First-principles data

With PBEsol, we obtain for InGa5N6 (Cm) (+3% isotropic strain within the (001) plane) a ΔE vs. the undeformed cell of 18.96 meV/atom and a mean in-plane normal stress in the tension-positive convention of 8.627 GPa. Calculations on Ti (Im-3m) with PBE (remark: doubtful: the cell is unstable against strain in DFT) yield an elastic stiffness c11 of 90.77 GPa, an elastic stiffness c12 of 113.3 GPa and an elastic stiffness c44 of 39.28 GPa. Calculations on defect chalcopyrite ZnIn2Se4 (-1% isotropic strain within the (001) plane) with PBEsol yield a lattice strain Δd/d_0 of the (001) planes of 1.018 %. Calculations on AlB2-type NbB2 (+1.5% strain along [1-100], no Poisson relaxation) with PBEsol yield a density of states within about 0.2 eV of the Fermi energy of 0.333 states/eV per atom, a Fermi velocity averaged over the Fermi surface of 8.184 10⁵ m/s, a ΔE vs. the undeformed cell of 3.887 meV/atom and an axial stress under uniaxial loading (tensile positive) of 8.907 GPa. Calculations on HfNbN2 (P-6m2) with PBEsol yield an average volume per atom of 10.9 Å³/atom. With rev-vdW-DF2, we obtain for Mo4SeTe7 (P3m1) (-0.5% uniaxial strain along [1-100]) a directionally averaged hole effective mass (harmonic mean) of 1.527 m_0, a ΔE vs. the undeformed cell of 0.265 meV/atom and an axial stress under uniaxial loading (tensile positive) of -0.617 GPa. Calculations on cubic BaTiO3 (Pm-3m) (+1.5% biaxial strain in the (110) plane) with HSE06 yield a calculated band gap of 2.89 eV. When unstrained BaTiO3 (Pm-3m) is measured, the band gap is 3.41 eV (thermal gap from high-temperature equilibrium conductivity (above 600 C), conductivity minimum vs PO2). Calculations on BaCuSF (P4/nmm) (constrained to the BaCuSeF lattice) with PET-MAD-S 1.6 (machine-learned potential) yield a lowest zone-centre optic mode frequency (negative when imaginary) of 30.14 cm⁻¹. With r2SCAN, we obtain for Cd2BiAsTe6 (P31m) a calculated band gap of 0.00 eV. With PBEsol, we obtain for α-NaS (P-62m) (+3% uniaxial strain along [11-20]) a directionally averaged hole effective mass (harmonic mean) of 0.964 m_0, a ΔE vs. the undeformed cell of 2.291 meV/atom and an axial stress under uniaxial loading (tensile positive) of 1.319 GPa. With PBE, we obtain for Ni (Fm-3m) (relaxed from fcc) an a-axis length of 3.518 Å, a crystallographic density D_x of 8.950 g/cm^3, a mean nearest-neighbor separation of 2.488 Å and a min. NN distance for Ni of 2.488 Å. Measurements on it find a = 3.524 Å (fcc) and a density of 8.9 g/cm³ (cubic, 293 K). With PBEsol, we obtain for L10 NiFe (P4/mmm) an average volume per atom of 10.9 Å³/atom. Experimentally, it has a volume of 11.49 Å³/atom (diffraction). Calculations on AgCu (P3m1) (-0.75% isotropic strain within the (11-20) plane) with EAM (force field) yield a ΔE vs. the undeformed cell of 1.019 meV/atom and a mean in-plane normal stress in the tension-positive convention of -1.463 GPa. Calculations on CdSnO3 (R32) with WC (remark: doubtful: it includes the strain energy of another functional's geometry) yield a formation enthalpy of -1.45 eV per atom. With MACE-MPA-0 (machine-learned potential), we obtain for Al4Sb3P (P-43m) (constrained to the Ga4Sb3P lattice) a G_H of 28.74 GPa, a VRH Young's modulus of 73.83 GPa, an elastic stiffness c11 of 83.23 GPa, an elastic stiffness c12 of 44.00 GPa, an elastic stiffness c44 of 37.13 GPa and a ν (Hill average) of 0.284. Calculations on Cd2ZnSeTe2 (Imm2) (+3% isotropic strain within the (100) plane) with PBEsol yield a ΔE vs. the undeformed cell of 12.76 meV/atom and a mean in-plane normal stress in the tension-positive convention of 2.329 GPa. Calculations on InGa2AlO6 (R3) (+2.4% biaxial (0001) strain at constant perpendicular cell length) with revTPSS yield a m_e* of 0.21 m_0. With PBE0@PBE, we obtain for hexagonal La2O2S (P-3m1) a calculated band gap of 5.10 eV. Calculations on FeYAsS (P4/nmm) (ferromagnetic (110) planes stacked antiferromagnetically) with WC yield a calculated band gap of 0.00 eV. Calculations on Li4VO4 (I-4) with PBEsol yield a crystallographic density D_x of 2.130 g/cm^3, a mean nearest-neighbor separation of 1.824 Å, an a-axis length of 6.863 Å, a c of 4.725 Å and a ⟨d⟩ from the Li site to its 3 NNs of 1.897 Å. With SevenNet-0+D3(BJ) (machine-learned potential), we obtain for Pb2BiTaO6 (Amm2) (remark: without LO-TO splitting) a highest optical phonon frequency at Γ of 784 cm⁻¹. With r2SCAN, we obtain for palmierite-type Sr3V2O8 (uniaxial strain ε = +1.2% along [0001]) an average volume per atom of 14.1 Å³/atom. As measured, unstrained Sr3V2O8 (R-3m) has a volume of 14.10 Å³/atom (diffraction). With r2SCAN, we obtain for ScZrH4 (R-3m) a density of states within about 0.2 eV of the Fermi energy of 0.218 states/eV per atom. Calculations on W2Mg3 (Fmmm) (constrained to the W2Al3 lattice) with PBE yield a mean nearest-neighbor separation of 2.696 Å and a ⟨d⟩ from the Mg site to its 14 NNs of 2.918 Å.